Compound, Space group, System, Method, Remark, Calculated smallest direct gap [eV], expt.
α-LiIO3, -, -, GLLB-SC, -, 6.002, -
tetragonal perovskite TiBaO3, -, +2% (110) biaxial strain, GW (G0W0 from PBE), -, 3.770, "unstrained TiBaO3 (tetragonal, P4mm): smallest direct gap 3.05 eV (single crystal, 298 K, from k^2 extrapolation, optical absorption edge)"
tetragonal ordered Hf0.5Zr0.5Ge0.5Si0.5O4, "I-4, no. 82", -, HSE06@PBE, -, 6.400, -
tetragonal Hf2CaPbO6, "I-42m, no. 121", -, DFT-PBE, -, 3.378, -
rutile NiF2, -, -, PBE+U, doubtful, 1.557, band gap 9.0 eV
B2 CsCl, -, "+1.5% biaxial strain parallel to (111), zero out-of-plane strain", DFT (r2SCAN), -, 5.844, unstrained CsCl (Pm-3m): band gap 8.3 eV
NaAlH4, I41/a, -3% biaxial strain in the (001) plane, WC, -, 4.557, -
WS2, P63/mmc, -1.2% biaxial strain in the (0001) plane, rSCAN, -, 2.129, unstrained WS2 (P63/mmc): smallest direct gap 1.97 eV (spectroscopic ellipsometry)
monoclinic In2Na2S3, "C2/m, no. 12", "+1.6% biaxial strain parallel to (010), zero out-of-plane strain", RPBE, -, 1.509, -
cubic CeOTe, "F-43m, no. 216", -, hybrid DFT (HSE06), -, 1.699, -
anatase-type ZrO2, -, -, DFT-PBE, -, 4.231, "ZrO2 (monoclinic, P21/c): smallest direct gap 5.3 eV (electron energy loss spectroscopy)"
orthorhombic ZnBaOS, "Cmcm, no. 63", +2.4% (100) biaxial strain, PBE0@PBE, -, 4.453, -